Calculated properties

Formula & Symmetry & Case & Functional & Result & experiment \\
\hline
SnSi5C4Ge2 & P3m1 & -1.5% uniaxial strain along [1-100], other dimensions held & vdW-DF-cx & density of states within about 0.4 eV of the Fermi level 0.166 states/eV per atom & - \\
rock salt sodium bromide & No. 225 & at p = 1.5 GPa & PBE0@PBE & calculated smallest direct gap 6.306 eV & NaBr (NaCl structure, Fm-3m) at ambient pressure: band gap = 7.5 eV (approximate value) \\
rock salt caesium chloride & No. 225 & at p = 1 GPa & DFT-r2SCAN & melting point 947.0 K & CsCl (Fm-3m) at ambient pressure: melting point = 918 K (evaluated literature value) \\
BiSb$_3$Se$_3$Te$_3$ & No. 160 & at p = 4.5 GPa & r²SCAN+D3(BJ) & volume 27.5 Å³/atom & - \\